Crystal & Symmetry & System & measured & Theory & Remark & Mean atomic volume [A^3/atom] \\
\hline
LuNbO4 & P2/c, No. 13 & -0.75% (001) biaxial strain & - & DFT (PBEsol) & - & 11.6 \\
S & P3_121, No. 152 & - & S (Fddd): volume = 25.76 Å³/atom (298 K, diffraction) & revPBE+D3 & - & 25.5 \\
LiSbS2 & C2/c & - & - & PET-MAD-S 1.6+D3(BJ) (machine-learned potential) & - & 20.8 \\
Y2Sc3N5 & R-3m & - & - & PET-OMat-S (machine-learned potential) & - & 12.8 \\
ordered MoS0.75Se1.25 & Pm, No. 6 & +0.5% [100] uniaxial strain & - & GFN1-xTB (tight binding) & doubtful: it relaxed to a cell whose proportions differ from the given one's by over 8% & 19.4 \\
Na6MnSi3P & P6_3mc, No. 186 & - & - & DFT (PBE) & - & 24.4 \\
EuCaMn4P4 & P2/m & -1.6% biaxial strain in the (001) plane & - & DFT (PBE) & - & 16.6 \\
CuMnF5 & P21/c & - & - & PBE+U & - & 13.0 \\